Simulation summary

At the PET-MAD-S 1.6 (machine-learned potential) level, Hf4AlN3 in P63/mmc shows a cell volume per atom of 14 Å^3/atom.
According to LDA, O5 Sb1 Ta1 in Pm, no. 6 ((100) biaxial strain, ε = +1.6%) has a maximum distance from Sb to its first-shell neighbors of 2.101 Å and a strain perpendicular to the (100) plane of -1.569 %.
Measurements on YNbO4 (C2/c) at ambient pressure find a volume of 12.36 Å³/atom (diffraction). According to GGA-PBEsol, YNbO4 in I-4m2 (at 4 GPa) has a cell volume per atom of 14 Å^3/atom.
According to MACE-MPA-0 (machine-learned potential), Hf3 Ni1 Si4 in Pm, no. 6 has a ΔE_f of -0.6 eV/atom.
According to LDA, beta-NaFeO2-type magnesium silicon nitride ((010) biaxial strain, ε = +3%) has a directionally averaged hole effective mass (harmonic mean) of 1.393 m_0, an E(ε) − E(0) of 17.81 meV per atom and a mean in-plane normal stress in the tension-positive convention of 9.171 GPa.
According to PET-OMat-S (machine-learned potential), FeS in I-4m2 has an ω_max(Γ) of the simulation cell of 373.4 cm⁻¹.
At the GGA-PBEsol level, N2 Nb1 Ti1 in P4/mmm, no. 123 ((100) biaxial strain, ε = +1%) shows a cell volume per atom of 10 Å^3/atom.
At the GGA-PBE level, La2Sb in I4/mmm (-2% biaxial strain in the (001) plane) shows a mean density of states in a window of roughly ±0.2 eV centred on E_F of 1.331 states/eV per atom, an E(ε) − E(0) of 7.967 meV per atom and a mean in-plane normal stress in the tension-positive convention of -2.035 GPa.
According to GGA-PBEsol, MnFeCo3Ni3 in P4mm (+2% uniaxial strain along [110]) has an a-axis length of 3.522 Å, a cell parameter along the c axis of 6.876 Å, a mass density of 9.030 g/cm3, an average nearest-neighbour interatomic distance of 2.445 Å, a smallest first-neighbour distance of nickel of 2.449 Å and a maximum distance from Ni to its first-shell neighbors of 2.513 Å.
At the GGA-PBEsol level, Ag2 B1 Cu1 N2 in I4/mmm, no. 139 shows a calculated bandgap energy of 0.0 eV.
According to MACE-MPA-0+D3(BJ) (machine-learned potential), a free-standing 2D crystal of Hf3 S8 Ti1 (under an in-plane biaxial strain of -1%) has a lowest q = 0 optical phonon frequency ν_opt (minus sign if imaginary) of 32.69 cm⁻¹.
At the GGA-PBE level, As1 Cl1 Cu1 Ga1 in I2₁2₁2₁, no. 24 shows a cell volume per atom of 23 Å^3/atom.
At the MACE-MPA-0 (machine-learned potential) level, Al2 C3 N3 Nb8 in P3̄m1, no. 164 (ε_[0001] = +0.75%, uniaxial) shows an E(ε) − E(0) of 0.472 meV per atom and a uniaxial stress σ (positive in tension) of 1.533 GPa.
According to r2SCAN+rVV10, Ba1 Fe2 Hf1 Si2 in P4mm, no. 99 has a mean density of states in a window of roughly ±0.2 eV centred on E_F of 0.670 states/eV per atom.
At the LDA level, manganese monoxide in I4̄m2, no. 119 (+1.5% biaxial strain parallel to (001), zero out-of-plane strain) (remark: doubtful: the average over energy may be far from the value at the Fermi level itself, and can even change the other way) shows a mean density of states in a window of roughly ±0.4 eV centred on E_F of 0.090 states/eV per atom.
According to GGA-PBE, SnGe2Si3N8 in Pm has a cell volume per atom of 12 Å^3/atom.
At the GGA-PBE level, half-Heusler TaFeSb (ε_[110] = -3%, uniaxial) (remark: doubtful) shows a conduction-band effective mass of 0.33 m_0.
Measurements on Ni (P63/mmc) find a = 2.5, c = 4.09 Å (hexagonal, condensed from nickel vapour). Measurements on Ni (Fm-3m) find a density of 8.9 g/cm³ (fibre). At the GGA-PBE level, hcp Ni in P63/mmc shows a mass density of 8.931 g/cm3, an average nearest-neighbour interatomic distance of 2.483 Å, an a-axis length of 2.483 Å, a cell parameter along the c axis of 4.088 Å and a mean Ni-site bond distance (CN = 12) of 2.490 Å.
At the PET-OMat-S (machine-learned potential) level, Fe3Pt2Ni3 in P4mm shows a ΔE_f of -0.1 eV/atom.
Experiment gives PdSb2 (Pa-3) a volume of 22.51 Å³/atom (diffraction). According to PET-OMAD-S (machine-learned potential), palladium diantimonide in Pa3̄, no. 205 has a cell volume per atom of 23 Å^3/atom.
According to GGA-PBEsol, Ge2 Hf1 O8 Zr1 in I4̄m2, no. 119 has a conduction-band effective mass of 0.50 m_0.
According to WC, CuInO2 in P63/mmc has a calculated minimum direct band gap of 0.890 eV.
According to GGA-PBEsol, HfZrSe4 in I-4m2 (+2.25% biaxial strain in the (001) plane, other dimensions held) has an E(ε) − E(0) of 15.87 meV per atom and a mean in-plane normal stress in the tension-positive convention of 4.242 GPa.
When LiFePO4 (olivine, Pnma) is measured, the ordered moment is 3.8 μB (for Fe, neutron diffraction). According to GGA-PBE, LFP in I4̄, no. 82 (↑↓↑↓ spin stacking of (110) planes) has a max. atomic spin moment m_s of 3.511 μ_B and a relative energy vs. the run started from ferromagnetic order of -5.14 meV per Fe atom.
At the GGA-PBEsol level, Al1 As3 Ga2 in Imm2, no. 44 ((001) biaxial strain, ε = +1%) (remark: without LO-TO splitting) shows a highest phonon wavenumber at q = 0 (without LO–TO splitting) of 350 cm⁻¹.
Measurements on unstrained BaSnO3 (Pm-3m) find a volume of 13.87 Å³/atom (diffraction). At the GGA-PBEsol level, cubic BaSnO3 in Pm-3m (+1% uniaxial strain along [111]) shows a cell volume per atom of 14 Å^3/atom.
At the LDA level, Ru2 Si1 Sn1 in P6̄m2, no. 187 shows a mean density of states in a window of roughly ±0.4 eV centred on E_F of 1.120 states/eV per atom.
According to GGA-PBE, Ag1 B4 Rh3 in Pmm2, no. 25 (ε_[001] = +1.5%, uniaxial) has a cell parameter along the c axis of 6.403 Å, a mass density of 8.904 g/cm3, an average nearest-neighbour interatomic distance of 2.063 Å, a smallest first-neighbour distance of silver of 2.373 Å and a maximum distance from Ag to its first-shell neighbors of 2.410 Å.
According to GGA-PBE, Mg5 Mn1 Se2 Te4 in Cm, no. 8 has a magnetic moment of 0.4 μB per atom.
According to GGA-PBEsol, Cd1 Mg1 O4 Zn2 in P3m1, no. 156 (ε_[112̄0] = +0.75%, uniaxial) has a conduction-band effective mass of 0.14 m_0.
At the Stillinger-Weber (force field) level, Hg1 Se1 Te1 Zn1 in Pmm2, no. 25 ((100) biaxial strain, ε = -1%) shows an E(ε) − E(0) of 1.318 meV per atom and a mean in-plane normal stress in the tension-positive convention of -0.749 GPa.
At the r²SCAN level, O6 Pd1 Sr2 W1 in Fm3̄m, no. 225 (lattice fixed to that of Sr₂NiWO₆) shows a mean density of states in a window of roughly ±0.2 eV centred on E_F of 0.277 states/eV per atom.